{"formula": "Li5NCl2", "sg": "R-3m", "case": "uniaxial [1-100] strain of -0.75%", "xc": "optB88-vdW", "elastic strain energy [meV atom⁻¹]": 0.207, "uniaxial stress (tension positive) [GPa]": -0.639}
{"formula": "TaAs", "sg": "I41md", "case": "+1.6% equibiaxial strain in (001), other strain components zero", "xc": "PET-OMat-S (machine-learned potential)", "minimum optical phonon frequency ω_min at the Γ point (imaginary modes negative) [1/cm]": 117.9}
{"formula": "WC-type TaN", "case": "-2% equibiaxial strain in (0001)", "xc": "MACE-MPA-0 (machine-learned potential)", "remark": "without LO-TO splitting", "highest optical phonon frequency at Γ [1/cm]": 487}
{"formula": "ordered W0.5Mo0.5Se1.75Te0.25", "sg": "P3m1", "case": "+2% equibiaxial strain in (0001)", "xc": "GFN1-xTB (tight binding)", "harmonic mean of the directional hole effective masses [m_0]": 0.611, "elastic strain energy [meV atom⁻¹]": 7.945, "half-trace of the in-plane stress tensor (compression negative) [GPa]": 3.196}
{"formula": "ordered Cd0.5Hg0.5CuS2", "sg": "P3m1", "xc": "GGA-PBEsol", "density of states within about 0.2 eV of the Fermi energy [states/eV per atom]": 0.524}
{"formula": "Zn3GeO4", "sg": "R3m", "xc": "DFT-LDA", "remark": "doubtful: it includes the strain energy of another functional's geometry", "heat of formation [eV/atom]": -1.43}
{"formula": "zinc-blende GaAs", "sg": "F-43m", "case": "-1% biaxial strain in the (001) plane", "xc": "GGA-PBE", "remark": "without LO-TO splitting", "highest optical phonon frequency at Γ [1/cm]": 261, "measured": "unstrained GaAs (F-43m): highest zone-centre phonon 269.1 cm⁻¹ (polycrystal, 295 K, micro-Raman)"}
{"formula": "CuAuMg6", "sg": "P4/mmm", "xc": "LAK", "theoretical VBM–CBM gap [eV]": 0.00}
{"formula": "BiLi3S3", "sg": "R3c", "case": "under 5 GPa pressure", "xc": "r²SCAN", "cell volume per atom [Å³/atom]": 17.6}
{"formula": "TaInO2", "sg": "R-3m", "case": "under 10 GPa pressure", "xc": "GGA-PBEsol", "volumetric change [%]": -15.17}
{"formula": "Hf3NbC4", "sg": "Pm-3m", "case": "at 16 GPa", "xc": "r²SCAN", "cell volume per atom [Å³/atom]": 11.5}
{"formula": "ordered Sc0.875Al0.125N", "sg": "Cmmm", "xc": "PET-OMAD-S (machine-learned potential)", "minimum optical phonon frequency ω_min at the Γ point (imaginary modes negative) [1/cm]": 156.8}